## RbKMg2BiSb (Aem2)
M05-2X results
computed band gap: 3.09 eV

## Hg5 Mg2 Se2 Te5 (R3m, no. 160)
PET-OMat-S (machine-learned potential) results
bulk modulus: 35 GPa

## As1 Nd1 Sc1 (I4/mmm, no. 139)
r2SCAN+SOC results
magnetic moment: 1.64 μB/atom

## Na2MoF6 (P-31m), +1.5% biaxial strain in the (10-10) plane
DFT-HSE06 results
largest spin moment on one atom: 1.738 μB

## Fe7 Pb1 (I4/mmm, no. 139)
EAM (force field) results
bulk modulus: 141 GPa

## Au2 Ba1 Hf1 Te4 (I222, no. 23)
DFT-PBEsol results
computed band gap: 0.83 eV

## 2H-WTe2, +1.5% uniaxial strain along [11-20]
MN12-SX results
reflectance at 589 nm: 41.09 %
refractive index at 589 nm: 4.402
extinction coefficient at 589 nm: 0.843
refractive index at 193 nm: 1.468
extinction coefficient at 193 nm: 2.415

## CuPdAgIn (Pmm2)
DFT-PBEsol results
density: 10.40 g/cm³
mean distance to the nearest neighbour: 2.738 Å
lattice constant a: 4.534 Å
lattice constant b: 5.811 Å
lattice constant c: 4.760 Å
mean distance from the Pd site to its 12 nearest neighbours: 2.806 Å

## As1 Fe3 (Pm-3n, no. 223)
MS-PBEl results
formation energy: -0.09 eV/atom

## Fe1 Ni6 Sn1 (P4/mmm, no. 123)
DFT-r2SCAN results
computed band gap: 0.00 eV

## Cd4 Mn1 Rh2 (P4/mmm, no. 123)
DFT-HSE06 results
formation energy: -0.15 eV/atom

## MgPtF6 (P-31c)
DFT-HSE06 results
remark: doubtful
electron effective mass: 2.02 m_e

## Ba1 H5 Rh1 Sr1 (Imm2, no. 44), +2.4% uniaxial strain along [100]
DFT-HSE06 results
remark: doubtful
hole mass (harmonic mean over directions): 1.552 m_e

## Ta2 W3 (I4/mmm, no. 139)
DFT-PBEsol results
elastic constant C33: 445.1 GPa
elastic constant C44: 104.4 GPa
Poisson's ratio (Hill average): 0.319
longitudinal speed of sound in a polycrystal: 4.802 km/s
transverse speed of sound in a polycrystal: 2.475 km/s
elastic Debye temperature: 325.2 K
expt.: Ta0.40W0.60 (alloy, A2 (bcc), Im-3m): Debye temperature 317 K (calorimetric, low-temperature limit)

## Cd1 Mg4 O5 (I4/mmm, no. 139)
DFT-r2SCAN results
hole mass (harmonic mean over directions): 0.645 m_e

## YGaS3 (Pnma)
SCAN0 results
computed smallest direct gap: 3.152 eV

## tetragonal SrCuO2, -0.75% uniaxial strain along [001]
DFT-r2SCAN results
volume: 13.1 Å³/atom

## Ir1 Pd1 Pt2 Si4 (Pm, no. 6), -1% biaxial strain in the (010) plane
WC results
density of states within about 0.2 eV of the Fermi level: 0.237 states/eV per atom

## Fe1 Ir1 Sc4 (P4/mmm, no. 123)
DFT-PBEsol results
formation energy: -0.40 eV/atom

## Cr (Im-3m, no. 229), -1% biaxial strain in the (001) plane
DFT-r2SCAN results
volume: 11.1 Å³/atom
expt.: unstrained Cr (Im-3m): volume 11.99 Å³/atom (diffraction)

## Ca2 Ge3 In1 Ir4 (P-4m2, no. 115)
MACE-MPA-0 (machine-learned potential) results
lowest optical phonon at the zone centre (negative if imaginary): 41.65 cm⁻¹

## O9 V4 (Pnma, no. 62), +1.5% uniaxial strain along [010], other dimensions held
HISS results
largest spin moment on one atom: 0.835 μB
energy relative to the unstrained cell: 2.772 meV/atom
uniaxial stress, positive in tension: 5.107 GPa

## Ag2 Pd5 Zr1 (I4/mmm, no. 139)
MACE-MPA-0 (machine-learned potential) results
shear modulus (Hill average): 50.23 GPa
Young's modulus (Hill average): 133.2 GPa
elastic constant C11: 176.4 GPa
elastic constant C12: 108.9 GPa
elastic constant C13: 104.3 GPa
elastic constant C33: 164.5 GPa

## Se3 Sn1 Te3 Zr2 (P3m1, no. 156)
rev-vdW-DF2 results
volume: 28.3 Å³/atom

## Au1 K2 Li1 Te2 (C2/m, no. 12)
PBE0-1/3 results
computed smallest direct gap: 3.665 eV
median energy of the optical transitions: 6.526 eV

## Cl6 In1 K1 Ti1 Tl1 (R3, no. 146), -1% biaxial strain in the (11-20) plane
DFT-r2SCAN results
largest spin moment on one atom: 0.871 μB
energy relative to the unstrained cell: -0.534 meV/atom
mean in-plane stress, positive in tension: -0.233 GPa

## C7H5NO5 (P-1, no. 2), -0.75% biaxial strain in the (001) plane
N12 results
electron effective mass: 3.96 m_e

## S1 Se2 Te1 V1 W1 (P3m1, no. 156)
r2SCAN+rVV10 results
formation energy: -0.63 eV/atom

## Sn3Te4 (R-3m), on the lattice of Pt3Te4
DFT-HSE06 results
density of states within about 0.2 eV of the Fermi level: 0.231 states/eV per atom

## Cd2 Hg4 S3 Se3 (Cm, no. 8)
DFT-PBEsol results
volume: 27.0 Å³/atom

## Cr1 N1 Ru2 Zn1 (P4/mmm, no. 123)
DFT-PBEsol results
volume: 12.0 Å³/atom

## ζ-FeZn13, +2.4% biaxial strain in the (001) plane, other dimensions held
DFT-PBEsol results
density of states within about 0.4 eV of the Fermi level: 0.294 states/eV per atom
mean in-plane stress, positive in tension: 5.067 GPa